Compound  Space group  System  Theory  Remark  Result  experiment
Mo3Rh4Co  Cmm2  -  MACE-MPA-0 (machine-learned potential)  -  G_VRH 101.7 GPa; Hill-averaged Young's modulus 266.2 GPa; Poisson's ratio (Hill) 0.308; longitudinal sound speed in the polycrystalline material 5.794 km/s; transverse sound velocity vt of the polycrystalline aggregate 3.049 km/s; Debye temperature from elastic constants 417.4 K  -
In3B2SbAs4  Imm2  under uniaxial strain of -3.6% in the [100] direction  DFT-r2SCAN  -  volume per atom 22.7 Å^3/atom  -
RaCr2Bi2  I4/mmm  at a pressure of 2 GPa  TPSS  -  mean density of states in a window of roughly ±0.2 eV centred on EF 0.554 states/eV per atom; largest atomic spin magnetic moment 3.711 μ_B  -
Sr3Mg2Ag2As4  P-3m1  -  DFT-PBEsol  doubtful: the gap is so narrow that the bands may be crossed or inverted  calculated minimum vertical band gap 0.095 eV  -
SrIr2P2  I4/mmm  under uniaxial strain of -3% in the [110] direction  DFT-HSE06  -  volume per atom 18.2 Å^3/atom  -
C2H6N4Se2  P2_1/c  -  DFT (LDA)  doubtful: it includes the strain energy of another functional's geometry  E_f -0.18 eV per atom  -
Rb2Se5  C2/m  on the lattice of K2Se5  B1WC  -  calculated bandgap 1.57 eV  -
Hf4TiV  Amm2  -  N12  -  E_f 0.11 eV per atom  -
BiAlPAs  Pmm2  -  DFT-PBEsol  -  E_f 0.00 eV per atom  -
Co2Pt2Ni3  C2/m  -  DFT-r2SCAN  -  volume per atom 12.2 Å^3/atom  -
IrGeTe4  P2/m  lattice parameters set to IrSnTe4 values  r²SCAN+rVV10  -  mean density of states in a window of roughly ±0.2 eV centred on EF 0.396 states/eV per atom; G_VRH 24.26 GPa; Hill-averaged Young's modulus 60.12 GPa; Poisson's ratio (Hill) 0.239  -
FeB  Pnma  magnetic configuration: parallel  PBEsol+SOC  -  largest atomic spin magnetic moment 1.164 μ_B; magnitude of the largest atomic orbital magnetic moment 0.034 μ_B  FeB (Pnma): ordered moment = 1.1 μB (for Fe, 4 K, magnetisation)